| crystal | symmetry | system | method | remark | result | experiment |
|---|---|---|---|---|---|---|
| MgRuIn₂ (0 1 0) | No. 63 | 10.5 Å thick | GGA-PBEsol | - | surface formation energy 0.83 J/m² | - |
| La₂RuCo₃ | No. 194 | iridium at the ruthenium position (Ir_Ru), 1 out of 6 | GGA-PBEsol | - | electronic DOS in a window of about ±0.4 eV centered on the Fermi energy 1.308 states/eV per atom | - |
| Cd2InAl3O8 | Cm | Au substituting for Cd (site 2 of 2), 1 in 4 | LDA | - | total spin moment per cell 1 Bohr magnetons; maximum local spin moment 0.346 Bohr magnetons | - |
| Bi₄Si₃O₁₂ | No. 220 | boron at the silicon position (B_Si), 1 out of 6 | HSE | - | computed max. energy gap near E_F 4.860 eV; computed E_LUMO − E_HOMO 0.000 eV; total spin moment per cell 1 Bohr magnetons; maximum local spin moment 0.096 Bohr magnetons | undoped Bi4Si3O12 (I-43d): optical gap = 4.35 eV (single crystal, transmission cut-off wavelength) |
| VCr₈ | No. 139 | - | MACE-MPA-0 (machine-learned potential) | - | cell volume per atom 12.0 Å3/atom | - |
| Na2PbMnBr6 | R3 | neutral Pb-on-Br antisite (site 2 of 2), 30-atom cell | GGA-PBEsol | doubtful | computed max. energy gap near E_F 0.318 eV | - |
| PdCu₄Zn₅ | No. 123 | - | MACE-MPA-0 (machine-learned potential) | - | cell volume per atom 13.3 Å3/atom | - |
| Hf₇TiC₈ | No. 12 | scandium at the hafnium position (Sc_Hf) (site 4 of 4), 1 out of 14 | r²SCAN | - | lattice parameter along the a axis 11.29 Å; b 6.518 Å; lattice constant c 5.639 Å; average distance from the dopant site to its 6 nearest neighbors 2.324 Å; lattice volume change on a per-atom basis 0.006 % | - |
| Nb6VPd | I4/mmm | (100) surface, 4.6 Å film | r²SCAN+SOC | - | vacuum work function 4.28 eV | - |
| NiCu₅ (112̄0) | No. 164 | 5.0 Å thick | GGA-PBEsol | - | vacuum work function 4.56 eV | - |
| Na₅InS₄ | No. 11 | neutral sodium vacancy (V_Na) (site 3 of 4), 40-atom supercell, referenced to the pure elements | r²SCAN+rVV10 | - | defect formation energy 3.27 eV | - |
| HfNb₃WC₅ | No. 160 | neutral carbon vacancy (V_C) (site 4 of 5), 40-atom supercell, referenced to the pure elements | optB88-vdW | doubtful: it includes the strain energy of another functional's geometry | defect formation energy -0.41 eV | - |
| hexagonal InGaO₃ | - | phosphorus at the gallium position (P_Ga), dopant: P, 25% | HSE | doubtful | computed max. energy gap near E_F 0.575 eV | undoped InGaO3 (β-Ga2O3 type, C2/m): band gap = 3.3 eV (approximate) |
| V₁₅Ru | No. 221 | neutral interstitial carbon (Cᵢ), simulation box of 32 atoms | MS-B86bl | - | electronic DOS in a window of about ±0.4 eV centered on the Fermi energy 1.264 states/eV per atom | - |
| Mn₃Fe₄ | No. 139 | - | PET-OMat-S (machine-learned potential) | without LO-TO splitting | top zone-centre optical mode 276 cm⁻¹ | - |
| HfNiP | No. 62 | - | rev-vdW-DF2 | - | computed E_g 0.00 eV | - |